Calculated properties

* Y2Cu2Ga in C2/c, #15, (010) facet, 10.8-Å-thick slab: rMS-RPBEl work function Φ 3.17 eV
* ordered Al0.5Ga0.5SbO4 in Cm, #8: optB88-vdW (remark: doubtful) reciprocal of the direction-averaged inverse hole effective mass 4.499 m_0
* LaCuO3 in R-3c, #167, gadolinium at the lanthanum position (GdLa), site fraction 1/8: PBEsol+DMFT largest screened d-shell local moment in the paramagnetic phase 0.110 μ_B, largest instantaneous d-shell moment m_inst 0.942 μ_B
* AcCN2F in P21/m, #11: GGA-PBEsol E_form -1.75 eV/atom
* HgAsP in P3m1, #156, (11-20) facet, 10.5-Å-thick slab: mBEEF work function Φ 4.93 eV
* full-Heusler Co2FeSi, indium at the iron position (InFe), site fraction 1/8: MACE-MPA-0 (machine-learned potential) energy of substitution 1.67 eV
* geikielite (MgTiO3) in R-3, Ta substituting for Mg, 1 in 14: r2SCAN+rVV10 net μ_spin per cell 3 μ_B, largest atomic spin magnetic moment 0.401 μ_B
* CsKLiAlH6 in F-43m, #216: GGA-PBEsol ⟨ε∞⟩ 3.957, mean long-wavelength refractive index 1.989, linear birefringence (e-ray index minus o-ray index) 0.000
* Zn3Ta2O8 in C2/c, #15, bismuth at the zinc position (BiZn) (site 1 of 2), site fraction 1/6: HSE06 hybrid DFT calculated widest gap in the density of states around EF 3.122 eV, calculated electronic gap between occupied and empty levels 1.115 eV, net μ_spin per cell 1 μ_B, largest atomic spin magnetic moment 0.179 μ_B [lab value: undoped Zn3Ta2O8 (C2/c): band gap = 4.5 eV (powder, UV-Vis diffuse reflectance)]
* VSn in P6/mmm, #191, (10-11) facet, 7.6-Å-thick slab: HISS calculated bandgap 0.00 eV
* Au5Al in P-62m, #189, (10-10) facet, 12.9-Å-thick slab: GGA-PBEsol electronic density of states near the Fermi level (within about 0.2 eV) 0.336 states/eV per atom
* Ga3Al3P4As2 in P-4m2, #115, indium at the gallium position (InGa) (next to 4 As), site fraction 1/12: BEEF-vdW (remark: doubtful: it includes the strain energy of another functional's geometry) energy of substitution 0.54 eV
* RhPtGe2 in Pmn21, #31, silver at the rhodium position (AgRh), site fraction 1/8: GGA-PBEsol energy of substitution 1.66 eV
* Ti4VPd3 in P4/mmm, #123: GGA-PBEsol lattice parameter a 2.873 Å, cell length c 14.51 Å
* Sc3HfPd4 in R-3m, #166, niobium at the hafnium position (NbHf), site fraction 1/4: GGA-PBEsol energy of substitution 1.42 eV
* Ti2MoAu in Fm-3m, #225: GGA-PBEsol (remark: without LO-TO splitting) highest optical phonon frequency at Γ 238 cm-1